Computed values

Within HSE06@PBE, wurtzite AlN in P63mc is found to have a calculated Eg^dir of 5.388 eV. Measurements on it find a band gap of 6.2 eV (2H, direct).
The (010) surface of AgCuS in Cmcm (13.7 Å film) was studied in DFT (PBE), where its calculated Eg^dir equals 0.707 eV. Experiment gives bulk AgCuS (room-temperature orthorhombic (beta), Cmc21) a band gap of 0.9 eV (optical diffuse reflectance).
A neutral O interstitial in Pb2ZrTiO6 in Pmm2 (30-atom cell, from the pure elements) was studied in DFT (LDA) (remark: doubtful: it includes the strain energy of another functional's geometry), where its formation energy equals 0.28 eV.
An ultrathin sheet of ordered W₀.₅Mo₀.₅Se₂ in C2/m (2L) was studied in PBE+D3(BJ), where its mean distance to the closest neighbouring atom equals 2.531 Å, its vertical height h between the lowest and highest atoms equals 9.750 Å and its mean layer spacing equals 6.390 Å.
Within PW91, the (112̄0) intermetallic Y₂In surface in P6₃/mmc (film thickness 10.6 Å) is found to have a workfunction of 3.47 eV.
The (111) surface of NaPb3 in Pm-3m (8.4 Å film) was studied in DFT (PBEsol), where its mean distance to the closest neighbouring atom equals 3.368 Å, its film thickness (nucleus to nucleus) equals 5.952 Å and its separation of the closest pair of atoms equals 3.350 Å.
Within DFT (r2SCAN), the neutral V_{N} defect in WN (tungsten mononitride) in P6₃/mmc (32-atom supercell, W-rich conditions) is found to have a formation energy of 0.75 eV.
A film with its surfaces parallel to the (101̄0) planes of ZnTe (zinc telluride) (thickness ~11 Å, Se replacing the outermost Te atoms) was studied in DFT (PBE), where its EA equals 4.07 eV.
The O_{N} defect (site 2 of 2) in beta-trisilicon tetranitride (1 out of 16) was studied in DFT (PBE), where its cell length a equals 7.620 Å, its unit cell dimension c equals 2.981 Å, its ⟨d⟩ from the doped site to its 3 NNs equals 1.818 Å and its relative change in volume per atom equals 0.810 %.
the yttrium scandium nitride Y₂Sc₃N₅ in Immm was studied in DFT (PBEsol), where its cell length a equals 3.260 Å, its lattice constant b equals 4.653 Å, its unit cell dimension c equals 16.38 Å, its ρ equals 5.116 g/cc, its mean distance to the closest neighbouring atom equals 2.272 Å and its separation of the closest pair of atoms equals 2.241 Å.
A sheet of B2S2Te in P-3m1 (3 layers) was studied in PBE+D3(BJ), where its workfunction equals 3.67 eV.
A neutral O vacancy in a sheet of ZnH2O2 (35-atom cell) was studied in DFT (PBE) (remark: doubtful), where its ionization energy equals 3.69 eV.
Within PBE+U, the (010) ordered Zr₀.₅Ti₀.₅O₂ surface in P2₁/m (film thickness 5.8 Å) is found to have an ionization energy of 7.36 eV.
Within DFT (PBE), B20 manganese silicide in P2₁3 is found to have a magnetic moment of 0.47 μB per atom. When it is measured, the saturation moment per atom is 0.2 μB (below Curie temperature).
A sheet of ZrNCl in R-3m (1 layer) was studied in DFT (LDA), where its ionization energy equals 6.78 eV.
A (010)-oriented surface of FeAs₂ (iron diarsenide) in Pnnm (film thickness 15.0 Å) was studied in WC, where its workfunction equals 5.02 eV.